Calculated properties

OFR2 predicts that Hf3Ge3N8 in R-3m ((11-20) in-plane biaxial strain of +1.5%) has a volume of 11.9 Å³ per atom.
MACE-MPA-0 (machine-learned potential) gives Pb4Mg2S3Se3 in C2/m a volume of 25.7 Å³ per atom.
DFT-LDA predicts that TiV3 in P4/mmm has a volume of 13.3 Å³ per atom.
Stillinger-Weber (force field) predicts that Cd6S5Se in P31m has a volume of 25.3 Å³ per atom.
vdW-DF3-opt1 gives CsBeAs in P-6m2 a volume of 25.6 Å³ per atom.
TM predicts that Mg4ZrAg in P4/mmm has a volume of 20.3 Å³ per atom.
vdW-DF3-opt2 predicts that ZnHgTi2O6 in R3 has a volume of 11.3 Å³ per atom.
CHGNet 0.3.0 (machine-learned potential) predicts that LaFe2P2 in I4/mmm (under an applied pressure of 6 GPa) has a volume of 14.8 Å³ per atom.
PET-OMat-S (machine-learned potential) gives ScCo2Pb in Fm-3m a volume of 15.7 Å³ per atom.
DFT (PBEsol) predicts that InAlPAs in R3m has a volume of 24.1 Å³ per atom.
BEEF-vdW predicts that NiIn2 in P4/mmm has a volume of 20.8 Å³ per atom.
r2SCAN meta-GGA gives AgAl3As2Te2 in P-4m2 (-0.8% biaxial strain in the (100) plane) a volume of 26.3 Å³ per atom.
r2SCAN+SOC gives Sr4BiAs in Cmcm a volume of 36.3 Å³ per atom.
DFT (PBEsol) gives Sc2GaP in Cmcm ((001) in-plane biaxial strain of -0.5%) a volume of 18.6 Å³ per atom.
PBEsol+D3 predicts that AsSeCl in P3m1 has a volume of 23.3 Å³ per atom.
DFT-LDA predicts that WPd3 in P6_3/mmc has a volume of 14.3 Å³ per atom.
vdW-DF3-opt2 gives Zn2Sn2AsSb3 in C2 a volume of 30.2 Å³ per atom.
rev-vdW-DF2 predicts that Rb2SrSnTe4 in I-42m has a volume of 38.7 Å³ per atom.
BEEF-vdW predicts that GaSF in R3m (under an applied pressure of 8 GPa) has a volume of 17.3 Å³ per atom.
PET-OMat-S+D3(BJ) (machine-learned potential) gives HfZrTiS6 in P3m1 (uniaxial strain ∥ [11-20]: +0.75%) a volume of 20.7 Å³ per atom.
HSE06 hybrid DFT gives Al4LaY in F-43m a volume of 21.5 Å³ per atom.
DFT-LDA predicts that TaRh2 in Cmmm has a volume of 14.4 Å³ per atom.
AM05 predicts that HgIn2Te2Se2 in P2 has a volume of 32.5 Å³ per atom.
DFT (PBEsol) gives Ga6Si5 in R-3c a volume of 18.6 Å³ per atom.
DFT (PBEsol) gives LaPtNiSn in R3m a volume of 20.9 Å³ per atom.
DFT (PBEsol) predicts that AlPS4 in I-4 ((001) in-plane biaxial strain of +1%) has a volume of 22.1 Å³ per atom. As measured, unstrained AlPS4 (P222) has a volume of 23.99 Å³/atom (diffraction).
DFT (PBEsol) gives Mo6AlGe in Pm-3 a volume of 14.8 Å³ per atom.
r2SCAN meta-GGA gives La2MnCoSi6 in Amm2 ((001) in-plane biaxial strain of -2.25%) a volume of 16.6 Å³ per atom.
r2SCAN meta-GGA gives ScInY2N4 in C2/m a volume of 13.3 Å³ per atom.
r2SCAN+D3(BJ) gives Cs2SnCl4Br2 in C2/m a volume of 32.1 Å³ per atom.
r2SCAN+SOC gives Sn2Si3C3 in Pm a volume of 15.2 Å³ per atom.
MS1 predicts that YScIn2N4 in Pmm2 (uniaxial strain ∥ [001]: -1%) has a volume of 12.9 Å³ per atom.